Computed values

Task: estimate the GGA-PBE result for Eu2GdO2Cl3 (C2/m).
Answer: mass per unit volume 5.42 g cm⁻³, E_hull (compound itself excluded from the hull) 84 meV atom⁻¹ and E_coh 4.99 eV atom⁻¹

Q: What does GGA-PBEsol give for HfTiAl (P63/mmc)?
A: The logarithmically averaged phonon energy ħω_log is 15.0 meV, the intrinsic London penetration depth is 65 nm, the ξ_clean is 519 nm and the λep⟨(ħω)²⟩ is 171 meV².

Task: estimate the r²SCAN result for Ba4CrCoAs4 (P-1).
Answer: mean atomic volume 30 Å³/atom

Task: estimate the r²SCAN result for TlTaB2O6 (Cc).
Answer: mean atomic volume 14 Å³/atom

Task: estimate the GGA-PBE result for Cr3N2H (R-3m).
Answer: incompressibility 242 GPa

Q: What does r²SCAN give for Ti2NbRh3As3 (Imm2)?
A: The mass per unit volume is 7.81 g cm⁻³, the E_coh is 5.35 eV atom⁻¹ and the electronic density of states at the Fermi level N(EF) is 0.838 per eV per atom.

Q: What does r2SCAN+rVV10 give for NaCrBr3 (R3c)?
A: The formation enthalpy is -1.3 eV atom⁻¹.

Task: estimate the GGA-PBE result for WB6 (Pnnm).
Answer: net magnetization 0.0 Bohr magnetons per atom

Task: estimate the r2SCAN+U result for Rb2Co2O5 (C2).
Answer: mass per unit volume 3.98 g cm⁻³

Q: What does r²SCAN give for Cs9Ni8O17 (P1)?
A: The mean atomic volume is 22 Å³/atom.

Q: What does r²SCAN give for Cs5BiO5 (Cm)?
A: The mean atomic volume is 26 Å³/atom.

Task: estimate the HSE result for CuFeF6 (R-3).
Answer: formation enthalpy -2.1 eV atom⁻¹

Task: estimate the r²SCAN result for UTc2B6 (R-3m).
Answer: formation enthalpy -0.4 eV atom⁻¹

Task: estimate the r²SCAN result for LiLaSi2O6 (C2/c).
Answer: theoretical minimum direct band gap 5.50 eV

Measurements on Cs2HfF6 (P-3m1) find a volume of 19.65 Å³/atom (diffraction).
Task: estimate the r²SCAN result for caesium hexafluorohafnate (Cs2HfF6) (P63mc).
Answer: mean atomic volume 20 Å³/atom

Task: estimate the r2SCAN+rVV10 result for TlF2 (C2/c).
Answer: net magnetization 0.0 Bohr magnetons per atom

Task: estimate the r²SCAN result for TiV2Mo3B4 (Amm2).
Answer: mean atomic volume 11 Å³/atom

Task: estimate the r2SCAN+U result for CuNi2O3 (C2).
Answer: mass per unit volume 6.77 g cm⁻³ and E_hull (compound itself excluded from the hull) 36 meV atom⁻¹

Task: estimate the r²SCAN result for U3Pt3Ga8 (Imm2).
Answer: net magnetization 0.0 Bohr magnetons per atom

Q: What does r²SCAN give for Ba4MgO5 (Cmc21)?
A: The net magnetization is 0.0 Bohr magnetons per atom.

Q: What does r²SCAN give for SrNiSi (P63/mmc)?
A: The mean atomic volume is 22 Å³/atom.

Q: What does r2SCAN+rVV10 give for HgAu2S2 (P41212)?
A: The mass per unit volume is 9.52 g cm⁻³ and the E_coh is 3.04 eV atom⁻¹.

Task: estimate the r²SCAN result for KVO(BO3) (P-6).
Answer: largest site-resolved magnetic moment 0.83 Bohr magnetons, Js 0.00 T, spin polarization ratio at the Fermi energy (absolute value) 0.0 % and E(lowest non-FM order) − E(FM) -4 meV per magnetic atom

Task: estimate the HSE06+D3 result for Cu2Hg2Se2IBr (P21).
Answer: formation enthalpy -0.3 eV atom⁻¹

Q: What does r2SCAN with independent particles and HSE06's gap, at 589 nm give for barium disulfate (BaS2O7) (P-1) (gap: HSE06, wavelength: 589, thickness: 500)?
A: The real part of the refractive index at 589 nm (provided the direct gap exceeds the photon energy) is 1.52 and the birefringence at 589 nm (if below the direct band gap) is 0.017.

Task: estimate the r²SCAN result for Li2B2S5 (Fmm2).
Answer: mass per unit volume 1.78 g cm⁻³ and E_coh 4.19 eV atom⁻¹

In the lab, NaBa2ReO6 (Fm-3m) shows a volume of 14.18 Å³/atom (diffraction).
Task: estimate the GGA-PBE result for NaBa2ReO6 (C2/m).
Answer: mean atomic volume 15 Å³/atom

Task: estimate the r²SCAN result for YRhIn5 (P4/mmm).
Answer: formation enthalpy -0.5 eV atom⁻¹

Task: estimate the r²SCAN result for Zr6Rh2Pt (I422).
Answer: mass per unit volume 8.76 g cm⁻³, E_hull (compound itself excluded from the hull) -1 meV atom⁻¹, E_coh 6.30 eV atom⁻¹ and electronic density of states at the Fermi level N(EF) 1.27 per eV per atom

Task: estimate the GGA-PBE result for Cs4GeS4 (P42/nmc).
Answer: theoretical E_gap 2.4 eV

Task: estimate the r²SCAN result for PdGa5 (I4/mcm).
Answer: formation enthalpy -0.2 eV atom⁻¹

Task: estimate the GGA-PBE result for BiGaO3 (Pcca).
Answer: net magnetization 0.0 Bohr magnetons per atom